Computed values

GaIn$_5$As$_3$Sb$_3$ (Pmm2) by DFT (PBEsol) (remark: doubtful) -> extinction coefficient at 589 nm 1.618
CSe$_2$ (Cmce), external pressure of 3 GPa by HISS -> calculated band gap 2.03 eV
CuCo2Al3 (I4/mmm) by DFT (PBEsol) -> elastic constant C33 231.6 GPa, elastic constant C44 133.0 GPa, Poisson's ratio (Hill average) 0.282, longitudinal speed of sound in a polycrystal 6.834 km/s, transverse speed of sound in a polycrystal 3.766 km/s, elastic Debye temperature 549.5 K
Mg2Al2Se5 (P-3m1), +3% shear strain between [1-100] and [0001] by rev-vdW-DF2 -> electron effective mass 0.17 m_e
PtTiTe$_4$ (P2/m), external pressure of 1.5 GPa by r2SCAN+D3(BJ) -> lattice constant a 5.884 Å, lattice constant b 3.921 Å, lattice constant c 6.719 Å, density 8.070 g/cm³, mean distance to the nearest neighbour 2.710 Å, shortest distance from Pt to its first shell of neighbours 2.683 Å
MnAu4Mg3 (I4/mmm) by MACE-MPA-0 (machine-learned potential) -> shear modulus (Hill average) 28.26 GPa, Young's modulus (Hill average) 76.31 GPa, elastic constant C11 139.5 GPa, elastic constant C12 37.57 GPa, elastic constant C13 77.10 GPa, elastic constant C33 100.3 GPa
CuBC$_4$N$_4$ (P$\bar{4}$3m), +1% (110) biaxial strain by TM -> volume 15.8 Å³/atom
Sc$_2$SbS (R$\bar{3}$m) by r2SCAN meta-GGA -> formation energy -1.58 eV/atom
β-AlCuO$_2$ by HSE06 hybrid DFT -> calculated smallest direct gap 1.925 eV
MgSc2ZrO6 (R3) by MACE-MPA-0 (machine-learned potential) -> formation energy -3.43 eV/atom
Al$_4$FeMnMo$_6$C$_4$ (Cm), ε_[010] = +2.4%, uniaxial by MACE-MPA-0 (machine-learned potential) -> volume 12.7 Å³/atom
Hf2Sn3Se10 (P-3m1), on the lattice of Hf2Sn3S10 by r2SCAN+D3(BJ) -> calculated band gap 0.38 eV
Al$_3$Cr (I4/mmm), ε_[001] = +2%, uniaxial by HSE06 hybrid DFT (remark: not the ground state) -> magnetic moment 0.68 μB/atom
ZrLa$_2$PbO$_6$ (R32) by DFT (PBEsol) -> formation energy -2.68 eV/atom
CaZnSeTe (R3m) by DFT (PBEsol) (remark: without LO-TO splitting) -> highest zone-center phonon 248 cm-1
C4H8Cl2N8Zn (P21/c), at 1.5 GPa by r2SCAN+rVV10 -> volume 10.5 Å³/atom [experimental value: C4H8Cl2N8Zn (P21/c) at ambient pressure: volume 12.12 Å³/atom (293 K, diffraction)]
TaZrSTe$_3$ (P3m1), -3% (0001) biaxial strain by SCAN+rVV10 -> volume 25.4 Å³/atom
AuInSn (C2/m) by PET-OMat-S (machine-learned potential) -> lowest optical phonon at the zone centre (negative if imaginary) 28.78 cm⁻¹
Ru$_2$CuAg$_3$ (Amm2), +0.75% (001) biaxial strain by DFT (PBEsol) -> density of states within about 0.2 eV of the Fermi level 1.158 states/eV per atom, largest spin moment on one atom 0.000 μB, energy relative to the unstrained cell 1.331 meV/atom, mean in-plane stress, positive in tension 2.056 GPa
V2CSb (P63/mmc) by DFT (PBEsol) -> lowest optical phonon at the zone centre (negative if imaginary) 74.27 cm⁻¹
C$_{18}$H$_{12}$As$_4$ (P$\bar{1}$) by DFT-LDA (remark: doubtful: it includes the strain energy of another functional's geometry) -> formation energy 0.29 eV/atom
LaGeBi2 (P4/mmm) by LDA (VWN) -> calculated band gap 0.00 eV
HfTi2Ga4 (Immm) by MACE-MPA-0 (machine-learned potential) (remark: without LO-TO splitting) -> highest zone-center phonon 260 cm-1
Sr$_3$Ga$_3$Ge$_2$TaO$_{14}$ (P321) by r2SCAN+D3(BJ) -> volume 13.4 Å³/atom